We ran PBE0 on Sb₂SSe₂ (space group C2/m) and found that its computed energy gap is 0.8 eV. When Sb2SSe2 (alloy, Pnma) is measured, the band gap is 1.25 eV (nanostructure, optical absorption).
When the (11-20) surface of Ga4NP2Sb (space group P3m1) (9.5 Å film) is calculated with HSE06, the computed energy gap is 1.3 eV.
We ran HSE06 on the (100) surface plane of HfCoSi (space group P4/nmm) (thickness t = 7.4 Å) and found that its computed energy gap is 0.0 eV.
When the (112̄0) surface plane of germanium monosulfide (space group R3m) (thickness t = 11.3 Å) is calculated with HSE06@PBE, the computed energy gap is 1.2 eV. Experimentally, bulk GeS (orthorhombic) has a band gap of 1.6 eV (indirect).
When the (010) surface plane of TiIrGe (space group Pnma) (thickness t = 7.9 Å) is calculated with MS-B86bl (remark: doubtful: the gap is so narrow that the bands may be crossed or inverted), the computed energy gap is 0.0 eV. Experimentally, bulk TiIrGe (Pnma) has a band gap of 0 eV (a metal, no gap).
When TaIr2RuSi2 (space group I4mm) is calculated with HISS, the computed energy gap is 0.0 eV.
We ran HISS+SOC on Y2Sb (space group I4/mmm) and found that its computed energy gap is 0.0 eV.
We ran Hartree-Fock on Li₂MgZrSe₄ (space group P2/m) and found that its computed energy gap is 7.4 eV.
We ran HSE06 on the (112̄0) surface plane of PbSnSSe (space group R3m) (thickness t = 8.4 Å) (remark: doubtful: the cells may differ in a second way, such as a distortion that only some of them made, so their differences needn't come from the stated change) and found that its computed energy gap is 1.4 eV.
When LaAlOSe2 (space group C2/m) is calculated with mBEEF, the computed energy gap is 1.3 eV.
We ran HISS on Sr₂ZnPAs (space group Cmc2₁) and found that its computed energy gap is 1.5 eV.
We ran r2SCAN+D3(BJ)-ATM on the (010) surface plane of Ag₂InSe₂S (space group Cc) (thickness t = 12.5 Å) and found that its computed energy gap is 0.0 eV.
When Mg₄Hf₄Sb₃As (space group Amm2) is calculated with optB88-vdW, the computed energy gap is 0.0 eV.
We ran HSEsol on CsK2Br3 (space group I4/mmm) and found that its computed energy gap is 5.3 eV.
We ran HSE06+D3(BJ) on ordered Si₀.₅Ge₀.₅S₂ (space group I4₁/a) and found that its computed energy gap is 2.3 eV.
When Sc₂Ni₆Si (space group P3̄m1) is calculated with HSE06, the computed energy gap is 0.0 eV.
We ran HSE12s on the (100) surface plane of CaCo₂BP (space group I4mm) (thickness t = 7.2 Å) and found that its computed energy gap is 0.0 eV.
We ran HSE06 on CsRbOsO₄ (space group I4̄) and found that its computed energy gap is 2.5 eV.
We ran HSE06 on the (101̄0) surface plane of Y₃RhGa₃Sn₂ (space group P6̄2m) (thickness t = 6.2 Å) and found that its computed energy gap is 0.0 eV.
We ran HISS on the (010) surface of monoclinic FeAsO4 (space group P21/c) (12.2 Å film) (remark: not the ground state) and found that its computed energy gap is 4.6 eV.
We ran HSEsol on the (112̄0) surface plane of CdHg₂ZnS₄ (space group P3m1) (thickness t = 10.1 Å) and found that its computed energy gap is 1.9 eV.
We ran r2SCAN+D3(BJ)+SOC on the (112̄0) surface plane of NbRuGe (space group P6̄m2) (thickness t = 4.2 Å) and found that its computed energy gap is 0.0 eV.
When antiferroelectric NaCN (space group Pmmn) is calculated with SCAN0, the computed energy gap is 7.9 eV.
We ran GGA-PBEsol on Cs₂TlAs (space group P2₁/m) (remark: doubtful: the gap is so narrow that the bands may be crossed or inverted) and found that its computed energy gap is 0.1 eV.